NaZnP in P4/nmm, ε_[001] = +1.5%, uniaxial; PBE; average volume per atom: 19.4 Å³ per atom
ordered Sn₀.₅Ge₀.₅Sb₂Te₄ in Cm, ε_[001] = -1%, uniaxial; PET-MAD-S 1.6 (machine-learned potential); average volume per atom: 33.9 Å³ per atom
tetragonal scheelite BiVO₄ in I4₁/a, ε_[110] = +1.5%, uniaxial; PBEsol; average volume per atom: 12.7 Å³ per atom [observed: unstrained BiVO4 (Pbcn): volume = 13.51 Å³/atom (diffraction)]
CSi₉ in Cm, ε_[001] = -1.2%, uniaxial; Tersoff (force field); average volume per atom: 17.4 Å³ per atom
Y5Sb3 in P63/mcm; PBEsol; average volume per atom: 26.5 Å³ per atom
ZrTa₂ in I4/mmm, ε_[001] = -1.5%, uniaxial; PET-MAD-S 1.6 (machine-learned potential); average volume per atom: 19.8 Å³ per atom
Hf₅ZrN₆ in P6̄2m, ε_[0001] = +2.25%, uniaxial; PBE; average volume per atom: 12.0 Å³ per atom
NiAs in Cmc2₁; vdW-DF2 (remark: doubtful); average volume per atom: 16.5 Å³ per atom [observed: volume = 14.27 Å³/atom (diffraction)]
BN in Fmm2; LDA; average volume per atom: 8.8 Å³ per atom [observed: BN (F-43m): volume = 5.91 Å³/atom (diffraction)]
Dion–Jacobson CsCa₂Nb₃O₁₀ in P4/mmm; PBE; average volume per atom: 15.0 Å³ per atom
ordered PbHf₀.₅Zr₀.₅O₃ in P4mm; PET-OMat-S (machine-learned potential); average volume per atom: 14.7 Å³ per atom
cubic Co₃O₄; PBE (remark: not the ground state); average volume per atom: 9.5 Å³ per atom [observed: volume = 9.43 Å³/atom (296 K, diffraction)]
Mg₄V₂O₉ in P3̄c1; PBE; average volume per atom: 10.2 Å³ per atom
TiMoCN in R3m; r2SCAN; average volume per atom: 10.0 Å³ per atom
Cu6AlSn in Pmm2, +1.5% uniaxial strain along [001]; PBEsol; average volume per atom: 13.0 Å³ per atom
Ti₃Co₃Ge₂Si in P6̄, at p = 8 GPa; PET-OMAD-S (machine-learned potential); average volume per atom: 12.5 Å³ per atom
ordered Ga₀.₇₅Al₀.₂₅N in R3̄m, (0001) biaxial strain, ε = +0.75%; GFN1-xTB (tight binding); average volume per atom: 11.0 Å³ per atom
Ag2Cu2Al in Immm, -2.4% biaxial strain in the (100) plane; PBE; average volume per atom: 14.7 Å³ per atom
AlBN₂ in P6̄m2, at p = 1 GPa; MACE-MPA-0+D3(BJ) (machine-learned potential); average volume per atom: 11.1 Å³ per atom
ordered Hf₀.₅Ti₀.₅Ge in Pmma, (001) biaxial strain, ε = +2.4%; PBEsol; average volume per atom: 17.1 Å³ per atom
ordered Cs₀.₅K₀.₅ in Pm3̄m, (001) biaxial strain, ε = -3%; r2SCAN; average volume per atom: 98.0 Å³ per atom
TaWN₂ in P3m1, (0001) biaxial strain, ε = -1.6%; PET-OMAD-S (machine-learned potential); average volume per atom: 12.0 Å³ per atom
ScTaB₂ in Pmn2₁, ε_[010] = -0.75%, uniaxial; PET-MAD-S 1.6 (machine-learned potential); average volume per atom: 11.9 Å³ per atom
Zn₂MgBr₆ in P3̄m1; PBE; average volume per atom: 32.5 Å³ per atom